Simulation summary

GeSiSn2 (space group P-4m2), -1.5% biaxial strain in the (001) plane / r2SCAN / volume per atom 27.4 Å³ per atom
InO6ScSnSr (space group R3) / SOGGA (remark: doubtful: it includes the strain energy of another functional's geometry) / E_form -2.40 eV/atom
GeN2OSi (space group P1), +0.75% biaxial strain in the (001) plane / HSE06 / lowest Γ-point phonon frequency excluding acoustic modes (imaginary reported as negative) 151.9 1/cm
Ti3Se2 (space group I4/mmm), on the lattice of Hf3Se2 / HISS / density of electronic states g(E) within roughly 0.2 eV on either side of the Fermi level 0.485 states/eV per atom
CN2NbTa5 (space group P3m1) / PBEsol / bulk modulus B 276 GPa
NaAgCaPbCl6 (space group R3) / PBEsol / C44 9.56 GPa / highest zone-center phonon frequency of the computed cell 228.8 1/cm / mixing energy relative to Na2CaPbCl6 and Ag2CaPbCl6 in the R3 structure 2.423 meV atom⁻¹ / isotropic Poisson ratio (VRH) 0.387 / aggregate compressional wave velocity V_P 3.321 km s⁻¹ / transverse wave speed c_T in a polycrystalline solid 1.425 km s⁻¹
Sn4ZnPbS2Te4 (space group Cm) / LDA / calculated direct band gap 0.671 eV
Ge2NiRu (space group P4/mmm) / PBEsol / volume per atom 13.0 Å³ per atom
AgCd2GaS4 (space group I-42m) / PET-OMat-S (machine-learned potential) / volume per atom 24.1 Å³ per atom; vs lab value: AgCd2GaS4 (Pmn21): volume = 23.30 Å³/atom (293 K, diffraction)
AuCd-type MoPt, -2.4% biaxial strain in the (010) plane / r2SCAN / volume per atom 14.7 Å³ per atom
Ba4GeO12Sn3 (space group P1) / r2SCAN / E_form -2.33 eV/atom
BaSr2CaO4 (space group Cmmm), -2.4% biaxial strain in the (001) plane / rigid-ion Morse (force field) / volume per atom 16.4 Å³ per atom
CsCuSe (space group Cmcm) / HSE06 / bulk modulus B 14 GPa
Mn4RuTa (space group F-43m), -2% biaxial strain in the (111) plane / PBEsol / density of electronic states g(E) within roughly 0.2 eV on either side of the Fermi level 0.931 states/eV per atom / strain energy per atom 16.64 meV atom⁻¹ / average in-plane stress (tensile positive) -11.37 GPa
SiC (space group Pnnm) / PBEsol (remark: without LO-TO splitting) / maximum zone-center phonon frequency (no LO-TO splitting) 944 1/cm; vs lab value: SiC (3-layer polytype, F-43m): highest zone-centre phonon = 795 cm⁻¹ (Raman)
GaIn2LuO6 (space group P-6m2) / PBEsol / m_e* 0.21 m_e